First-principles data

We ran r2SCAN+SOC on scheelite-type lead tungstate (space group I4₁/a) and found that its calculated E_gap is 3.48 eV. Experiment gives it a band gap of 4.7 eV (thermoluminescence and photocurrent).

We ran vdW-DF-cx on GeSSe (space group P2₁/m) and found that its calculated E_gap is 0.00 eV.

We ran PBE on the (100) surface of InGaPAs (space group Pmn21) (4.1 Å film) and found that its calculated E_gap is 1.73 eV.

When ordered LiTa₀.₅Nb₀.₅O₃ (space group R-3) is calculated with HSE06@PBE, the calculated E_gap is 4.83 eV.

When a (010) slab of InAl₂P₃ (about 12 Å thick ({110} on the underlying cubic axes), with As for the outermost P) is calculated with PBE+D3(BJ), the calculated E_gap is 1.03 eV.

We ran HSE06 on 2H-SnS2 (space group P-3m1) and found that its calculated E_gap is 2.08 eV. In experiments on SnS2 (P-3m1), the band gap is 2.22 eV (hexagonal, 300 K).

When the (111) facet of PdMg₃ (space group Pm-3m) (12.0 Å film) is calculated with PBE, the calculated E_gap is 0.00 eV.

When a sheet of NbSe2 (space group P63/mmc) (5 layers) is calculated with PBE, the calculated E_gap is 0.00 eV. In experiments on bulk NbSe2 (2H, P63/mmc), the band gap is 0 eV (a metal, no gap).

We ran PBE0@PBE on monoclinic indium monoselenide and found that its calculated E_gap is 1.65 eV. Measurements on InSe (rhombohedral, R3m) find a band gap of 1.32 eV (indirect).

We ran PBE0@PBE on the (11-20) facet of InAl₂BP₄ (space group P3m1) (7.5 Å film) and found that its calculated E_gap is 2.72 eV.

We ran GW (G₀W₀@PBEsol) on 3C-gallium phosphide and found that its calculated E_gap is 1.97 eV. In the lab, it shows a band gap of 2.26 eV (zinc blende, indirect).

When the (100) facet of Fe₂CoNi (space group Imm2) (3.7 Å film) is calculated with LDA, the calculated E_gap is 0.00 eV.

We ran LDA on the (010) facet of TaVH (space group Fdd2) (9.1 Å film) and found that its calculated E_gap is 0.00 eV.

When an isolated sheet of ZrSSe (space group P3m1) (5 layers) is calculated with LDA, the calculated E_gap is 0.28 eV. As measured, ZrSSe (P-3m1) has a band gap of 1.46 eV (single crystal, n-type, approximate).

When the (11-20) facet of magnesium tin nitride (MgSnN₂) (space group P3m1) (6.9 Å film) is calculated with HSE03, the calculated E_gap is 1.15 eV. As measured, bulk MgSnN2 (alloy, Fm-3m) has a band gap of 2.3 eV.

We ran PBEsol on the (100) facet of magnesium metasilicate (MgSiO₃) (space group C2/m) (20.7 Å film) and found that its calculated E_gap is 3.28 eV. In the lab, bulk MgSiO3 (enstatite, Pbca) shows a band gap of 8.8 eV (300 K, normal-incidence specular reflectance).

When the (100) facet of CsCNS (space group Pnma) (11.9 Å film) is calculated with rev-vdW-DF2, the calculated E_gap is 3.83 eV.

When titanium orthosilicate (TiSiO₄) (space group I4₁md) is calculated with PBE0, the calculated E_gap is 4.12 eV.

When the (11-20) facet of ordered CdSe₀.₅Te₀.₅ (space group P3m1) (6.8 Å film) is calculated with PBE0@PBE, the calculated E_gap is 3.05 eV.

We ran HSE06@PBE on the (001) facet of rubidium fluoride (RbF) (space group Fm-3m) (13.7 Å film) and found that its calculated E_gap is 6.82 eV. As measured, bulk RbF (rock salt, Fm-3m) has a band gap of 10.3 eV (mostly low-temperature values).

When the (11-20) surface of AgTlSe2 (space group R3m) (6.5 Å film) is calculated with PBEsol, the calculated E_gap is 0.21 eV. Experiment gives bulk AgTlSe2 (phase not stated) a band gap of 0.72 eV.

We ran SCAN on scheelite lanthanum niobate and found that its calculated E_gap is 4.60 eV. Experimentally, LaNbO4 (monoclinic fergusonite, C2/c) has a band gap of 4.35 eV (powder, UV-vis diffuse reflectance).

We ran PBEsol on TaNbCN (space group R-3m) and found that its calculated E_gap is 0.00 eV.

We ran PBEsol on the (11-20) facet of LaY₂LuO₆ (space group P3m1) (3.7 Å film) and found that its calculated E_gap is 2.83 eV.

When Sb₂SeSI₂ (space group Pmc2₁) is calculated with HSE06, the calculated E_gap is 1.91 eV.

When the (010) facet of B33 ZrNi (space group Cmcm) (19.7 Å film) is calculated with PBEsol, the calculated E_gap is 0.00 eV. When bulk ZrNi (CrB type, Cmcm) is measured, the band gap is 0 eV (a metal, no gap).

When the (11-20) facet of Pt₂CdSn (space group P-6m2) (8.3 Å film) is calculated with PBE, the calculated E_gap is 0.00 eV.

When zinc-blende Si₀.₅Ge₀.₅ is calculated with HSE06, the calculated E_gap is 1.17 eV. Experiment gives Si0.5Ge0.5 (alloy, amorphous) an optical gap of 1.45 eV (film, hydrogenated a-Si,Ge:H, about 50 at.% Ge, glow discharge, Tauc plot).

When the (001) surface of AlN (space group Fm-3m) (6.1 Å film) is calculated with HSE06, the calculated E_gap is 4.24 eV. As measured, bulk AlN (wurtzite, P63mc) has a band gap of 6.3 eV (298 K).

We ran HSE06@PBE on an isolated sheet of 2H-molybdenum ditelluride (space group P6₃/mmc) (3 layers) and found that its calculated E_gap is 1.24 eV. In experiments on MoTe2 (P63/mmc), the optical gap is 1.15 eV (film, 2 layers, 2 K, photoluminescence).

When the (001) facet of Ta₂NbSi₆ (space group C222) (13.2 Å film) is calculated with PBE, the calculated E_gap is 0.00 eV.

When the (010) facet of Y₂HfGeO₇ (space group Cm) (13.9 Å film) is calculated with HSE06@PBE, the calculated E_gap is 5.31 eV.